First-principles data

| crystal | symmetry | case | functional | remark | result | observed |
|---|---|---|---|---|---|---|
| RhPdIn<sub>2</sub> | #225 | - | DFT-PBEsol | - | cell volume per atom 17 Å³/atom | - |
| Re2MoSe4Te2 | P3m1 | - | OFR2 | - | density of states N(E) averaged over approximately E<sub>F</sub> ± 0.2 eV 0.514 states/eV per atom | - |
| VPd2 | Immm | -1% biaxial strain in the (010) plane | PET-MAD-S 1.6 (machine-learned potential) | - | cell volume per atom 14 Å³/atom | unstrained VPd2 (Immm): volume = 14.18 Å³/atom (diffraction) |
| Pt<sub>3</sub>Ni<sub>4</sub>Ge<sub>4</sub> | #156 | +2.4% axial strain along [0001] at fixed cross-section | DFT-PBEsol | - | calculated energy band gap 0.0 eV | - |
| Fe<sub>2</sub>Pd<sub>3</sub>Ni<sub>3</sub> | #47 | (001) plane strained biaxially by -3%, remaining dimensions unchanged | DFT (LDA) | - | net spin moment 1.1 μ_B/atom | - |
| MnFeCo4Ga2 | R-3m | R-3m order with 100% unlike pairs | MACE-MPA-0 (machine-learned potential) | - | cell volume per atom 12 Å³/atom | - |
| Ni<sub>2</sub>AgCu<sub>2</sub>In | #187 | - | DFT (r2SCAN) | - | E<sub>f</sub> 0.2 eV atom⁻¹ | - |
| monoclinic ScCsH2P2O8 | P21/c, no. 14 | [100] axis strained uniaxially by +1.5% | r2SCAN+D3(BJ) | without LO-TO splitting | highest phonon wavenumber at q = 0 (without LO–TO splitting) 3607 cm^-1 | - |
| COTe | #160 | under an applied pressure of 0.5 GPa | rVV10 | without LO-TO splitting | highest phonon wavenumber at q = 0 (without LO–TO splitting) 1872 cm^-1 | - |
| NaBiPb<sub>2</sub>O<sub>6</sub> | #12 | - | DFT-PBEsol | - | polycrystalline transverse sound velocity 1.800 km s⁻¹; θ<sub>D</sub> from elastic constants 233.0 K | - |
| CsBrF6 | R-3m | - | DFT-PBEsol | - | E<sub>f</sub> -1.6 eV atom⁻¹ | - |
| Hf<sub>3</sub>PdCoAgAl<sub>3</sub> | #174 | - | PET-OMat-S (machine-learned potential) | - | elastic stiffness constant C<sub>44</sub> 85.11 GPa; Poisson's ratio (Hill) 0.314; longitudinal acoustic velocity (polycrystalline average) 4.548 km s⁻¹; polycrystalline transverse sound velocity 2.368 km s⁻¹; θ<sub>D</sub> from elastic constants 305.7 K | - |
| Ba<sub>2</sub>CuSi<sub>2</sub>O<sub>7</sub> | #113 | - | AK13 | - | net spin moment 0.1 μ_B/atom | - |
| ordered SnSe<sub>0.75</sub>Te<sub>0.25</sub> | - | two-dimensional crystal, under an in-plane biaxial strain of +0.75% | MACE-MPA-0 (machine-learned potential) | - | E<sub>strained</sub> − E<sub>unstrained</sub> 0.809 meV per atom; average in-plane stress σ<sub>2D</sub> (+ tensile, − compressive) 0.350 N/m | - |
| Cu<sub>2</sub>CdSnTe<sub>4</sub> | #39 | - | DFT-PBEsol | doubtful: it relaxed to a cell whose proportions differ from the given one's by over 8% | longitudinal acoustic velocity (polycrystalline average) 3.351 km s⁻¹; polycrystalline transverse sound velocity 1.563 km s⁻¹; θ<sub>D</sub> from elastic constants 169.5 K | - |
| AsS | #12 | - | HSE06+D3(BJ) | doubtful | calculated minimum vertical band gap 0.880 eV | - |
| Ag<sub>8</sub>Ga | #139 | - | GFN1-xTB (tight binding) | without LO-TO splitting | highest phonon wavenumber at q = 0 (without LO–TO splitting) 151 cm^-1 | - |
| Ti<sub>17</sub>O<sub>47</sub> | #10 | - | MS-B86bl | - | density of states N(E) averaged over approximately E<sub>F</sub> ± 0.4 eV 0.316 states/eV per atom; spin polarisation in the vicinity of the Fermi level -98.19 %; maximum site-projected spin moment 0.881 μB | - |
| Cd<sub>3</sub>PdGa<sub>3</sub>Sn<sub>2</sub> | #189 | - | AM05 | - | calculated energy band gap 0.0 eV | - |
| Ba<sub>2</sub>CdPb<sub>7</sub> | #115 | - | DFT-PBEsol | - | density of states N(E) averaged over approximately E<sub>F</sub> ± 0.2 eV 0.512 states/eV per atom | - |
| Ta2IrAl5 | C2/m | - | r2SCAN+D3(BJ)-ATM | - | density of states N(E) averaged over approximately E<sub>F</sub> ± 0.2 eV 0.478 states/eV per atom | - |
| Sc<sub>5</sub>PdGa<sub>4</sub> | #123 | - | PET-OMat-S (machine-learned potential) | - | E<sub>f</sub> -0.7 eV atom⁻¹ | - |
| Hg2Cd4S2Te3Se | Cm | - | PET-OMat-S+D3(BJ) (machine-learned potential) | without LO-TO splitting | highest phonon wavenumber at q = 0 (without LO–TO splitting) 263 cm^-1 | - |
| SbCl5 | P21/c | at 1 GPa | rVV10 | - | calculated minimum vertical band gap 1.221 eV | - |